Formula & Space group & lab value & Functional & Result \\
\hline
MgNi₂Si₂ & Cmcm, no. 63 & - & DFT-r2SCAN & formation energy -0.40 eV/atom \\
orthorhombic beryllium silicon nitride & Pna2₁, no. 33 & - & diffusion Monte Carlo on cohesion (with LDA's fixed nodes) & cohesive energy by diffusion Monte Carlo 5.90 eV per atom \\
Sr₂NiNbO₆ & Fm3̄m, no. 225 & - & DFT-r2SCAN & volume 12.0 Å³/atom \\
SbSiTe₃ & R3̄, no. 148 & band gap = 0.6 eV (powder, optical absorption edge) & HSE06, with r2SCAN's spin-orbit correction & computed band gap in the cell 0.70 eV \\